{"compound": "MnP-type palladium monogermanide", "method": "DFT (PBEsol)", "lattice constant a [Å]": 5.708, "lattice constant b [Å]": 3.579, "lattice constant c [Å]": 6.198, "lab value": "a = 5.8, b = 3.5 Å (powder, X-ray diffraction, on the paper's own axes)"}
{"compound": "WMoS2Se2", "space_group": "Pm, no. 6", "system": "rhenium replacing molybdenum (Re_Mo) (site 2 of 2), 12.5% Re substitution", "method": "r2SCAN+D3(BJ)", "lattice constant a [Å]": 5.595, "lattice constant b [Å]": 3.233, "lattice constant c [Å]": 12.71, "mean distance from the doped site to its 6 nearest neighbours [Å]": 2.441, "change in volume per atom [%]": -0.300}
{"compound": "ZrTaC2", "space_group": "R-3m, no. 166", "system": "titanium replacing tantalum (Ti_Ta), 1 of 7 replaced", "method": "DFT (PBE)", "lattice constant a [Å]": 3.232, "lattice constant c [Å]": 15.91, "mean distance from the doped site to its 6 nearest neighbours [Å]": 2.243, "change in volume per atom [%]": -0.444}
{"compound": "In2CO", "space_group": "R3m, no. 160", "method": "DFT (PBE)", "lattice constant a [Å]": 3.677, "lattice constant c [Å]": 17.55, "density [g/cm³]": 6.245, "mean distance to the nearest neighbour [Å]": 2.205, "shortest distance between two atoms [Å]": 2.178}
{"compound": "InGaAl2Sb4", "space_group": "P-4m2", "system": "Ge substituting for Sb (next to 2 Al and 2 In), 3.12% Ge", "method": "DFT (PBE)", "lattice constant a [Å]": 4.453, "lattice constant c [Å]": 12.65, "mean distance from the doped site to its 4 nearest neighbours [Å]": 2.577, "change in volume per atom [%]": -0.702}
{"compound": "NaCuO2", "space_group": "C2/m", "system": "Li substituting for Na, 1 in 12", "method": "DFT (PBE)", "lattice constant a [Å]": 6.604, "lattice constant b [Å]": 2.768, "lattice constant c [Å]": 6.090, "mean distance from the doped site to its 6 nearest neighbours [Å]": 2.307, "change in volume per atom [%]": -1.603}
{"compound": "Bi3SbS3Te3", "space_group": "Pm", "method": "PBE+D3(BJ)", "lattice constant a [Å]": 7.190, "lattice constant b [Å]": 4.149, "lattice constant c [Å]": 9.991, "density [g/cm³]": 7.048, "mean distance to the nearest neighbour [Å]": 2.894, "β of the conventional cell [°]": 103.9}
{"compound": "SnSiC2", "space_group": "I-42d, no. 122", "method": "DFT (PBE)", "lattice constant a [Å]": 4.745, "lattice constant c [Å]": 9.316}
{"compound": "tetragonal potassium bifluoride", "method": "r2SCAN meta-GGA", "lattice constant a [Å]": 5.607, "lattice constant c [Å]": 6.704, "density [g/cm³]": 2.461, "mean distance to the nearest neighbour [Å]": 1.538, "shortest distance between two atoms [Å]": 1.141, "lab value": "a = 5.67, c = 6.81 Å (diffraction), density = 2.37 g/cm³"}
{"compound": "In2Ga3As5", "space_group": "F222, no. 22", "method": "DFT (PBEsol)", "lattice constant a [Å]": 5.817, "lattice constant b [Å]": 5.818, "lattice constant c [Å]": 29.31}
{"compound": "MgCr2O4", "space_group": "Fd-3m", "method": "DFT (PBEsol)", "remark": "not the ground state", "lattice constant a [Å]": 8.330, "density [g/cm³]": 4.420, "mean distance to the nearest neighbour [Å]": 1.979, "mean distance from Mg to its 4 nearest neighbours [Å]": 1.975, "lab value": "a = 8.333 Å (picrochromite, spinel, 299 K, X-ray diffraction), density = 4.41 g/cm³ (spinel, specific gravity)"}
{"compound": "CoNiSi4", "space_group": "P4/mmm, no. 123", "method": "DFT (PBEsol)", "lattice constant a [Å]": 3.774, "lattice constant c [Å]": 5.324, "density [g/cm³]": 5.036, "mean distance to the nearest neighbour [Å]": 2.300, "shortest distance between two atoms [Å]": 2.296}
{"compound": "Nb2CIn MAX phase", "space_group": "P63/mmc", "system": "W substituting for Nb, 1 in 16", "method": "r2SCAN meta-GGA", "lattice constant a [Å]": 3.177, "lattice constant c [Å]": 14.40, "mean distance from the doped site to its 3 nearest neighbours [Å]": 2.135, "change in volume per atom [%]": -0.676}
{"compound": "SnSiGe2", "space_group": "P3m1, no. 156", "method": "DFT (PBE)", "lattice constant a [Å]": 4.171, "lattice constant c [Å]": 13.70}
{"compound": "InGa3S4", "space_group": "P3m1, no. 156", "system": "chlorine replacing sulfur (Cl_S) (site 1 of 4), 25% Cl substitution", "method": "PBE+D3(BJ)", "lattice constant a [Å]": 3.652, "lattice constant c [Å]": 15.62, "mean distance from the doped site to its 3 nearest neighbours [Å]": 2.616, "change in volume per atom [%]": -0.020}
{"compound": "Sr2HfSnO6", "space_group": "I4/m", "method": "DFT (PBEsol)", "lattice constant a [Å]": 5.698, "lattice constant c [Å]": 8.221, "density [g/cm³]": 7.073, "mean distance to the nearest neighbour [Å]": 2.164, "shortest distance between two atoms [Å]": 2.052}
{"compound": "InBNSb", "space_group": "P3m1, no. 156", "method": "DFT (PBEsol)", "lattice constant a [Å]": 3.598, "lattice constant c [Å]": 6.114}
{"compound": "Na4AgCl5", "space_group": "Immm, no. 71", "system": "selenium replacing chlorine (Se_Cl) (site 2 of 3), 1 of 15 replaced", "method": "DFT (PBE)", "lattice constant a [Å]": 4.037, "lattice constant b [Å]": 5.681, "lattice constant c [Å]": 20.09, "mean distance from the doped site to its 6 nearest neighbours [Å]": 2.881, "change in volume per atom [%]": 1.360}
{"compound": "Pb5S3Se2", "space_group": "C2/m, no. 12", "method": "r2SCAN meta-GGA", "lattice constant a [Å]": 7.416, "lattice constant b [Å]": 4.282, "lattice constant c [Å]": 17.66}
{"compound": "CdHg3Te4", "space_group": "P-43m, no. 215", "system": "arsenic replacing tellurium (As_Te), 25% As substitution", "method": "DFT (PBE)", "lattice constant a [Å]": 6.511, "mean distance from the doped site to its 4 nearest neighbours [Å]": 2.636, "change in volume per atom [%]": -6.058}
{"compound": "AuBr", "space_group": "P42/ncm", "system": "Zn substituting for Au, 1 in 16", "method": "PBE+D3(BJ)", "lattice constant a [Å]": 4.157, "lattice constant c [Å]": 12.63, "mean distance from the doped site to its 2 nearest neighbours [Å]": 2.705, "change in volume per atom [%]": -0.144}
{"compound": "Mo2S3Se", "space_group": "P3m1, no. 156", "system": "chlorine replacing sulfur (Cl_S) (site 1 of 3), 1 of 12 replaced", "method": "PBE+D3(BJ)", "lattice constant a [Å]": 3.182, "lattice constant c [Å]": 12.24, "mean distance from the doped site to its 3 nearest neighbours [Å]": 2.517, "change in volume per atom [%]": 0.327}
{"compound": "Sc3Ga2N5", "space_group": "C2/m, no. 12", "method": "DFT (PBEsol)", "lattice constant a [Å]": 10.29, "lattice constant b [Å]": 3.109, "lattice constant c [Å]": 7.541, "density [g/cm³]": 5.422, "mean distance to the nearest neighbour [Å]": 2.151, "β of the conventional cell [°]": 119.1}
{"compound": "HfSn2S6", "system": "2D sheet", "method": "DFT (PBEsol)", "lattice constant a [Å]": 6.308, "mean distance to the nearest neighbour [Å]": 2.560, "height between the outermost atoms [Å]": 2.932, "mean distance from Sn to its 6 nearest neighbours [Å]": 2.566}